DFT results

* BaSrTi2O6 (BST 50/50) [P4mm, No. 99], 2/2 superlattice: PBEsol calculated E_gap 1.80 eV; vs observed: BaSrTi2O6 (alloy, Pm-3m): band gap = 3.46 eV (film, optical absorption edge)
* B4 Co1 Fe1 Pd1 Pt1 [P1, No. 1], 2/2 superlattice: LDA E_f -0.27 eV per atom
* Cr3Si-type Nb3Sb: PBE mean density of states in a window of roughly ±0.4 eV centred on E_F 0.608 states/eV per atom
* MoB2 [P63/mmc]: PBEsol density 7.201 g/cm³, nearest-neighbor distance averaged over all atoms 1.932 angstrom, cell length a 3.004 angstrom, c-axis lattice parameter 13.87 angstrom, mean separation ⟨d⟩ between molybdenum and its 10 closest neighbors 2.330 angstrom; vs observed: MoB2 (AlB2 type, P6/mmm): density = 7.78 g/cm³ (X-ray density)
* Cd1 Mg1 S4 Zn2 [P3m1, No. 156], 2/2 superlattice: MACE-MPA-0 (machine-learned potential) E_f -0.90 eV per atom
* S1 Se1 W1, atomically thin sheet, bilayer, one layer rotated by 180°, Se at the hollow site: HSE06 (remark: doubtful) electron affinity 4.42 eV
* SnS2 (stannic sulfide), atomically thin sheet, bilayer, parallel stacking, S above subsurface S: HSEsol IP 7.35 eV
* Li2Al3Ag3 [Pmmn], 2 + 2 superlattice: PET-MAD-S 1.6 (machine-learned potential) compression modulus 68 GPa
* Bi2 S1 Te2, atomically thin sheet: LDA calculated E_gap 0.85 eV
* Co1 Cu2 Ni4 Pt1 [P3m1, No. 156], 1/1 superlattice: PBEsol magnetization M 0.50 μ_B/atom
* PtO2 (platinic oxide), atomically thin sheet: HSE06@PBE electron affinity 4.95 eV
* B2CTe, sheet, two layers, parallel, B over Te: PBEsol (remark: doubtful) WF 2.88 eV
* Mo4 Ta1 W1 [Cmmm, No. 65], 1/1 superlattice: PBE mean density of states in a window of roughly ±0.4 eV centred on E_F 0.536 states/eV per atom
* Al2AsP [P-4m2], 1 + 1 superlattice: GFN1-xTB (tight binding) volume 21.4 A^3/atom
* ordered Hf0.5Ti0.5C [P-6m2, No. 187]: MACE-MPA-0 (machine-learned potential) (remark: doubtful: it relaxed to a cell whose proportions differ from the given one's by over 8%) C44 120.5 GPa, ω_max(Γ) of the simulation cell 594.4 cm^-1, Poisson's ratio ν_H in the Hill approximation 0.254, speed of sound (longitudinal, polycrystalline) 6.741 km/s, polycrystalline shear wave velocity 3.871 km/s, θ_D from the mean sound velocity 567.0 K
* Li2MgAg [Pmmm], 3 + 3 superlattice: SevenNet-0 (machine-learned potential) E_f -0.14 eV per atom
* WS2 (tungsten(IV) sulfide), atomically thin sheet, 180°-twisted bilayer, S-on-S stacking: PET-OMAD-S+D3(BJ) (machine-learned potential) bilayer binding energy 0.616 J m-2
* Ag1 Cu3 Ni2 Sn2 [Pmm2, No. 25]: r²SCAN+rVV10 mean density of states in a window of roughly ±0.4 eV centred on E_F 0.442 states/eV per atom
* Ga2O3 (gallium sesquioxide) [Cmc2_1, No. 36]: PBEsol volume 14.4 A^3/atom; vs observed: Ga2O3 (C2/m): volume = 10.44 Å³/atom (273 K, diffraction)
* Ge2 S1 Se3 Sn2 [Pm, No. 6], 2/2 superlattice: GW (G0W0@PBE) calculated E_gap 0.75 eV
* SrPtAs [P63/mmc]: LDA volume 22.6 A^3/atom
* Nb1 S1 Se1 Ta1 Te2 [P3m1, No. 156], 1/1 superlattice: rev-vdW-DF2 volume 23.9 A^3/atom
* ordered ZnSe0.5Te0.5 [P3m1, No. 156]: PET-OMat-S (machine-learned potential) E_f -0.57 eV per atom
* HfSTe, sheet, two layers, parallel, S over S: LDA (remark: doubtful) WF 4.89 eV
* Cd3 S2 Se1 Te1 Zn1 [Pm, No. 6], 1/1 superlattice: PET-MAD-S 1.6 (machine-learned potential) arithmetic mean of the Voigt and Reuss shear moduli 17.24 GPa, aggregate Young's modulus Y (VRH) 46.64 GPa, ω_max(Γ) of the simulation cell 277.6 cm^-1, Poisson's ratio ν_H in the Hill approximation 0.352, speed of sound (longitudinal, polycrystalline) 3.818 km/s, polycrystalline shear wave velocity 1.822 km/s
* ordered AlSe0.5S0.5, atomically thin sheet: HSEsol electron affinity 3.88 eV
* ordered PdGe0.5Si0.5 [Pmc2_1, No. 26]: LDA (remark: doubtful: it includes the strain energy of another functional's geometry) E_f -0.53 eV per atom
* Al2 As2 Ga2 P1 Sb1 [Cm, No. 8], 2/2 superlattice: PBE compression modulus 61 GPa
* NaInI4 (sodium tetraiodoindate) [P3m1, No. 156]: LDA mean density of states in a window of roughly ±0.4 eV centred on E_F 0.708 states/eV per atom
* ordered ZnTe0.5S0.5 [P-4m2, No. 115]: HSE06@PBE calculated E_gap 1.71 eV; vs observed: ZnTe0.5S0.5 (alloy): band gap = 2.36 eV
* Br1 Hf2 I1 N2, atomically thin sheet, bilayer, one layer rotated by 180°, I directly above N: HSE06@PBE (remark: doubtful) IP 5.83 eV
* wurtzite indium monoantimonide: PET-OMat-S (machine-learned potential) E_f -0.11 eV per atom; vs observed: InSb (F-43m): formation enthalpy = -30.5 kJ/mol